Calculated properties

Pb3O4 (Pbam), -0.5% (001) biaxial strain
functional: PBEsol
volume: 16.5 Å3/atom
observed: unstrained Pb3O4 (P42/mbc): volume = 18.20 Å³/atom (293 K, diffraction)

Ag4Au5Zn (P2/m)
functional: PBEsol
remark: without LO-TO splitting
ω_max(Γ): 169 cm⁻¹

Ge3Cl2Br4 (P-3m1), under biaxial strain of +3.6% in the (0001) plane, other dimensions fixed
functional: GLLB-SC
hole effective mass (harmonic mean over directions): 1.844 m_0

FeMnSe3 (Cmc21)
functional: r2SCAN
remark: doubtful: it includes the strain energy of another functional's geometry
E_f: -0.28 eV atom⁻¹

C4H5BrAtN3 (P-1)
functional: TASK
remark: doubtful
hole effective mass (harmonic mean over directions): 6.065 m_0

RuNi3Rh3Al (R3m)
functional: r2SCAN
volume: 12.5 Å3/atom

La2Y3LuO9 (P3m1), -2.4% uniaxial strain parallel to [0001]
functional: r2SCAN
volume: 14.2 Å3/atom

Au2ZnSiS4 (I-4)
functional: PET-MAD-S 1.6 (machine-learned potential)
volume: 20.3 Å3/atom

AgCN (R3m), +0.5% biaxial strain in the (11-20) plane
functional: GLLB-SC
hole effective mass (harmonic mean over directions): 1.785 m_0

Cu4Al (P213), +2% (110) biaxial strain
functional: PET-OMAD-S (machine-learned potential)
strain-induced change in total energy: 6.045 meV per atom
mean in-plane normal stress in the tension-positive convention: 3.904 GPa

Pb6SSe4Te (P3m1)
functional: r2SCAN
E_f: -0.64 eV atom⁻¹

Hg3MgS2Se2 (Cmm2)
functional: TM
strong optical absorption onset E_onset at 10 μm⁻¹: 1.978 eV
power reflection coefficient at 589 nm: 29.07 %
index of refraction at 589 nm: 3.227
imaginary part of the refractive index at 589 nm: 0.575
index of refraction at 193 nm: 2.129
imaginary part of the refractive index at 193 nm: 1.530